Simulation summary

## Bi2Fe4O9 in Pbam
r2SCAN, calibrated results
isomer shift of ⁵⁷Fe: 0.40 mm/s

## Er2S3O12 in Pbcn
HSE06 results
remark: 4f moments left out
net moment: 0.00 μB/atom

## In2Ir3Zr2 in R3m, spin-orbit: if heavy
Eliashberg theory (on r2SCAN's linear response, with PBEsol's spin-orbit correction) results
superconducting temperature by isotropic Eliashberg theory in r2SCAN, with any correction for spin-orbit coupling: 1.7 K
superconducting temperature by anisotropic Eliashberg theory in r2SCAN, with any correction for spin-orbit coupling: 1.9 K
electron-phonon coupling λ in r2SCAN, with any correction for spin-orbit coupling: 0.55
logarithmic mean energy of the phonons that couple in r2SCAN, with any correction for spin-orbit coupling: 13.9 meV
Sommerfeld coefficient γ in r2SCAN, with any correction for spin-orbit coupling: 22.23 mJ/(mol K²)
London penetration depth without defects in r2SCAN, with any correction for spin-orbit coupling: 85 nm

## GaHg2CuSe4 in I-42m
HSE06 results
calculated least direct gap: 0.48 eV

## ReTe2 in P-1
strained cells' stresses (r2SCAN+rVV10) results
longitudinal modulus, as AMSET was given it: 79 GPa

## BaSi6ON8 in Imm2
HSE06 results
energy of formation: -1.43 eV/atom

## Ta2HfN in P4/nmm
the Boltzmann equation for a metal (on r2SCAN's electron-phonon coupling, with PBEsol's spin-orbit correction) results
mean free path of electrons at 300 K: 3.5 nm
phonon-limited resistivity at 300 K: 38.15 μΩ cm
resistivity at 300 K of a square wire 8 nm wide in r2SCAN, with any correction for spin-orbit coupling: 44.7 μΩ cm
Drude lifetime of the electrons at 300 K in r2SCAN, with any correction for spin-orbit coupling: 6.6 fs
ratio of the highest to the lowest resistivity by direction in r2SCAN, with any correction for spin-orbit coupling: 1.79
phonon-limited resistivity at 300 K along the best direction in r2SCAN, with any correction for spin-orbit coupling: 32.53 μΩ cm

## Zn4Co in P213
r²SCAN results
energy of formation: 0.00 eV/atom

## In3AsP2 in Cc
a calculation of effective masses (r2SCAN on HSE06's structure, without spin-orbit coupling) results
density-of-states mass of the electrons: 0.06 mₑ
density-of-states mass of the holes: 1.18 mₑ
mean hole mass: 0.48 mₑ
electrons' least distance to the next band, among the states near their edge: 0.82 eV
electron mass in the lightest direction: 0.06 mₑ
electron mass in the heaviest direction: 0.06 mₑ

## Ag2Se in Pnma
r2SCAN+rVV10 results
net moment: 0.00 μB/atom

## VMg4O5 in C2/m, temperature: 300
Boltzmann equation in r2SCAN+U results
mean width of the phonons, as a share of their frequency, in r2SCAN+U at 300 K: 0.7 %
share of the lattice thermal conductivity that is tunnelling between modes at 300 K by the Boltzmann equation in r2SCAN+U: 1.82 %

## Ta in R-3m
r²SCAN results
volume: 18.6 Å³/atom
experiment: Ta (P-421m): volume 18.44 Å³/atom (295 K, diffraction)

## ScLaNaSbO6 in Pc, (001)-oriented surface
r²SCAN results
surface energy: 1.24 J/m2

## Cr3Ta2Si in P63/mmc, (10-13)-oriented surface, nonmagnetic calculation
r²SCAN results
surface energy: 3.39 J/m2

## NiKSbO4 in C2
r2SCAN+U results
shear modulus: 35 GPa
Young's modulus: 92 GPa

## ZnLiRbTe2 in I-4m2
r2SCAN+rVV10 results
density: 4.71 g/cm³
energy above competing phases: -34 meV/atom
cohesive energy: 2.84 eV/atom

## Zn2HgMgS4 in I-42m, (102)-oriented surface
r²SCAN results
surface energy: 0.48 J/m2

## Al2SiS in I-42d
HSE06 results
calculated least direct gap: 2.15 eV

## Fe4VTi5 in P4/mmm
r²SCAN results
density: 6.42 g/cm³
energy above competing phases: 12 meV/atom
cohesive energy: 4.85 eV/atom
states at Fermi level: 0.46 per eV per atom

## Al2Si2O7 in C2/c
AMSET without the carriers' screening of phonons (r2SCAN's bands fitted to HSE06's, with spin-orbit coupling) results
share of polar phonons in the pure crystal's scattering of holes at 600 K: 96 %
ratio of the best axis's peak power factor with holes at 600 K by AMSET to the worst axis's at that doping: 1.5
peak power factor with holes at 600 K by AMSET along the best axis: 1.9 μW/(cm K²)
conductivity with 10¹⁹ holes per cm³ at 600 K by AMSET: 1 S/cm
mobility with 10¹⁹ holes per cm³ at 600 K by AMSET: 1 cm²/(V s)

## Ti2Sc2N3 in C2/m
linear response in PBEsol results
electron-phonon coupling λ: 0.30

## MgRhP in P213
G0W0@r2SCAN results
lifetime of electrons at 2 eV by G0W0: 6.9 fs
inelastic mean free path of electrons at 2 eV by G0W0: 2.4 nm
inelastic mean free path of electrons at 5 eV by G0W0: 1.0 nm
lifetime of holes at 2 eV by G0W0: 5.8 fs
inelastic mean free path of holes at 2 eV by G0W0: 0.9 nm

## Mn6Fe7 in I4/mmm
r²SCAN results
size of the spin polarisation at Fermi level: 46 %

## Zn3K2SiAs4 in C222
DD-RSH-CAM with spin-orbit coupling results
calculated excess of the least direct gap over the band gap by DD-RSH-CAM: 0.00 eV

## ZnSrF4 in Cmc21
r2SCAN+rVV10 results
remark: without LO-TO splitting
top optical phonon: 490 cm-1

## In2TeO6 in P321
HSE06 results
static permittivity: 11.2

## filled Re3B-type V3PN
r²SCAN results
net moment: 0.00 μB/atom

## Co2Fe8Si in C2/m, (51-1)-oriented surface
r²SCAN results
surface energy: 2.40 J/m2

## SnHgAg2Te4 in I-42m, (001)-oriented surface
r2SCAN+rVV10 results
surface energy: 0.31 J/m2

## ZnInGaS4 in I-4
at 0 K, r2SCAN results
largest clamped Pockels coefficient r: 3.45 pm/V
largest clamped n³r over the permittivity along the field: 4.98 pm/V
clamped n³r in the best direction: 43.7 pm/V

## Zn3LiKO4 in Cm
HSE06 with spin-orbit coupling where it matters, at 300 K results
density-of-states mass of the electrons in HSE06: 0.35 mₑ

## Ti4ZrSr5O15 in R-3m, (12-35)-oriented surface
r2SCAN+rVV10 results
surface energy: 1.66 J/m2